Computed values

r2SCAN predicts that InGa2BO6 [Pnma, No. 62] has an electron effective mass for density of states calculations of 0.31 mₑ, an electron effective mass in the lightest direction of 0.31 mₑ, a heaviest principal electron mass of 0.33 mₑ, an interband spacing to the next-higher band at the electron band edge of 2.38 eV, a hole DOS mass of 11.09 mₑ and a smallest principal effective mass of holes of 2.14 mₑ.
PBEsol, of the electrons alone, at long wavelengths predicts that scheelite-type LuVO4 [I41/a] has a real part of the refractive index of 2.311 and a double refraction of 0.125.
PBE predicts that SrAg2Bi2 [P4/nmm, No. 129] has a theoretical density of 8.23 g/cm³, an E_hull (compound itself excluded from the hull) of 26 meV/atom, an atomization energy per atom of 2.69 eV per atom and a density of states at the Fermi level of 0.29 per eV per atom.
r2SCAN+rVV10, from the Fermi surface gives PdNb2Se6 [C2/m, No. 12] a mean plasma frequency of 1.83 eV.
r2SCAN gives PtAu2 [I4/mmm, No. 139] a mean atomic volume of 16.7 A^3/atom.
r2SCAN+rVV10 gives PdTeSe [P-3m1, No. 164] a theoretical density of 7.81 g/cm³, an E_hull (compound itself excluded from the hull) of 26 meV/atom, an atomization energy per atom of 3.53 eV per atom and a density of states at the Fermi level of 0.43 per eV per atom.
r2SCAN, from the optical spectrum gives ScNbB4 [P6/mmm, No. 191] a plasma frequency ω_p of the free electrons of 4.40 eV.
HSE06 gives Sr2InTaO6 [I4/m, No. 87] a mean atomic volume of 13.4 A^3/atom. When it is measured, the volume is 13.68 Å³/atom (diffraction).
Boltzmann equation in PET-MAD, on a structure that the potential relaxed and DFT didn't gives Cs4AgGaTe4 [I222, No. 23] (temperature: 300) a proportion of lattice thermal conductivity due to interband phonon tunnelling at 300 K (Boltzmann transport, machine-learned interatomic potential) of 19 %, a relative weight of the four-phonon channel in the scattering of phonons that carry heat, from MLIP-based Boltzmann transport at 300 K of 10 % and a cutoff MFP giving half of the total lattice thermal conductivity at 300 K by the BTE with a machine-learned force field of 11.5 nm.
r2SCAN gives Sc2TcIn [Fm-3m, No. 225] a mean atomic volume of 19.2 A^3/atom.
a symmetry test for polarity (on r2SCAN+D4's structure) predicts that H2O2 [P41212, No. 92] has an intrinsic ferroelectric switching field E_sw of 0.0 MV/cm.
r2SCAN+rVV10 predicts that Rb2GeCl6 [Fm-3m] has a mean atomic volume of 26.3 A^3/atom.
r2SCAN+rVV10 predicts that CsNaHfF6 [F-43m, No. 216] has a mean atomic volume of 18.2 A^3/atom.
r2SCAN+rVV10 with independent particles and r2SCAN+rVV10's gap, where absorption reaches 1 per μm gives KSrAs [P4/nmm] (remark: by direct transitions alone, 0.49 eV above the indirect gap) a threshold energy hν for an absorption coefficient of 1 per micron of 1.82 eV.
r2SCAN gives TlCuZrS3 [Cmcm, No. 63] (remark: without LO-TO splitting) a highest phonon wavenumber at q = 0 (without LO–TO splitting) of 341 cm-1.
r2SCAN gives CsGaO2 [Ima2] a theoretical density of 5.43 g/cm³ and an E_hull (compound itself excluded from the hull) of -121 meV/atom.
r2SCAN predicts that Ba2Cu2I [P-6m2, No. 187] has a theoretical density of 5.35 g/cm³, an E_hull (compound itself excluded from the hull) of -33 meV/atom, an atomization energy per atom of 3.31 eV per atom and a density of states at the Fermi level of 0.76 per eV per atom.
DD-r2SCANH with spin-orbit coupling predicts that LiTlSe [P4/nmm] has a calculated energy band gap of 1.37 eV.
PBEsol, harmonic gives Zr3Sn [Pm-3m, No. 221] a lowest Γ-point optical phonon frequency (PBEsol, negative if imaginary) of 149 cm-1, a highest zone-centre vibrational frequency in PBEsol neglecting LO–TO splitting of 187 cm-1, a minimum phonon wavenumber over wave vectors that double the unit cell (DFT-PBEsol, negative when imaginary) of 58 cm-1, a PBEsol frequency of the most unstable phonon mode (negative, or 0 if no mode is unstable) of -11 cm-1 and a maximum phonon frequency (PBEsol) of 206 cm-1.
r2SCAN gives Sn4O(PO4)2 [I-4] a formation energy of -1.84 eV per atom.
r2SCAN+rVV10 predicts that Ba3SnS [Pnma, No. 62] has a formation energy of -1.41 eV per atom.
r2SCAN gives Ba2TiO4 [C2/m, No. 12] a mean atomic volume of 17.7 A^3/atom. When Ba2TiO4 (P21/c) is measured, the volume is 17.61 Å³/atom (diffraction).
r2SCAN gives Zr2GaN [P63/mmc, No. 194] a formation energy of -1.27 eV per atom.
optB86b-vdW gives YBrF [P4/nmm, No. 129] a mean atomic volume of 19.5 A^3/atom.